Simulation summary

We ran PBE+D3(BJ) on Te-site As in InTe (P6_3/mmc) (6.25% As) (remark: doubtful: the moment doesn't fit the electron count, so bands are partly filled on this k-mesh) and found that its calculated E_gap (HOMO-LUMO) is 0.000 eV.
We ran PBE+D3(BJ) on the (100) facet of marcasite-type CuSe2 (12.4 Å film) (remark: doubtful: it includes the strain energy of another functional's geometry) and found that its E_surf is 0.73 J m-2.
We ran DFT-PBE on the (010) facet of NbW4 (Fmmm) (6.7 Å film) and found that its density of states N(E) averaged over approximately E_F ± 0.2 eV is 0.877 states/eV per atom.
We ran DFT-PBEsol on Al-site Zn in In3Al3SbP2As3 (P31m) (1 in 9) and found that its substitution energy is 0.87 eV.
When ZrTi3O8 (Cmmm) is calculated with MACE-MPA-0+D3(BJ) (machine-learned potential), the mean atomic volume is 11.1 Å3/atom.
We ran DFT-r2SCAN on the (010) facet of pyrite PdSe2 (12.7 Å film) and found that its density of states N(E) averaged over approximately E_F ± 0.2 eV is 0.379 states/eV per atom.
We ran DFT-PBEsol on rutile-type ZrO2 and found that its mean atomic volume is 12.7 Å3/atom. In the lab, ZrO2 (P21/c) shows a volume of 11.70 Å³/atom (diffraction).
We ran Stillinger-Weber (force field) on Zn3CdTe3Se (R3m) and found that its polycrystalline shear wave velocity is 2.109 km/s and its Θ_D (elastic) is 230.8 K.
When the (001) facet of AuCuFe2Bi2 (P-4m2) (22.7 Å film) is calculated with DFT-PBEsol, the net magnetization is 0.90 μB per atom.
When the (11-20) surface of SnGe2SeTe2 (P3m1) (8.5 Å film) is calculated with HSE06@PBE, the calculated min. direct gap is 1.204 eV.
We ran PET-OMat-S (machine-learned potential) on the (0001) facet of MnZn3 (P6_3/mmc) (8.7 Å film) and found that its E_surf is 0.94 J m-2.
When the (100) facet of PtPdSi2 (Pmn2_1) (7.1 Å film) is calculated with DFT-PBEsol, the E_surf is 1.68 J m-2.
We ran rSCAN on the (001) facet of rock-salt ZnO (Fm-3m) (6.4 Å film) (remark: doubtful: it includes the strain energy of another functional's geometry) and found that its E_surf is 0.86 J m-2.
We ran PET-MAD-S 1.6 (machine-learned potential) on the (100) facet of WMo (C2/m) (4.4 Å film) and found that its E_surf is 3.16 J m-2.
When a 2D sheet of delta-GaSe (P6_3mc) (3 layers) is calculated with vdW-DF2, the ionization potential (IP) is 5.44 eV. Experimentally, GaSe (P-6m2) has an ionisation energy of 5.4 eV (ultraviolet photoemission in ultrahigh vacuum).
We ran DFT (LDA) on the (11-20) surface of hexagonal-diamond Ge (P63/mmc) (6.0 Å film, hydrogen-capped) and found that its ionization potential (IP) is 5.02 eV.
We ran DFT-PBEsol on MgZnCd4O6 (C2) and found that its enthalpy of formation is -1.36 eV atom⁻¹.
We ran PBE+D3(BJ) on Te-site Bi in Sn2SSe2Te (P3m1) (under -1% of biaxial strain in the (0001) plane (on the ordered crystal's own axes), 1 in 4) and found that its density of states N(E) averaged over approximately E_F ± 0.4 eV is 0.338 states/eV per atom.
We ran DFT (LDA) on Ni2GeSi (Pmc2_1) (remark: doubtful: it includes the strain energy of another functional's geometry) and found that its enthalpy of formation is -0.40 eV atom⁻¹.
We ran DFT-PBE on In5P4As (Imm2) and found that its polycrystalline shear wave velocity is 2.512 km/s and its Θ_D (elastic) is 278.3 K.
When the (010) facet of Ga3As2Sb (Imm2) (18.8 Å film) is calculated with HSE06+D3(BJ), the CBM depth below vacuum is 3.89 eV.
When a 2D sheet of TaSSe (P6_3mc) (1 layer) is calculated with optB86b-vdW (remark: doubtful: it includes the strain energy of another functional's geometry), the enthalpy of formation is -0.93 eV atom⁻¹.
When O-site N (next to 3 Al) in ScIn2AlO6 (P-6m2) (1 in 18) is calculated with DFT-PBE, the total magnetic moment per cell is 1 μB and the largest atomic spin magnetic moment is 0.607 μB.
When In-site Cd in Ni3InBi (P-6m2) (1 in 6) is calculated with DFT-PBE, the substitution energy is 0.57 eV.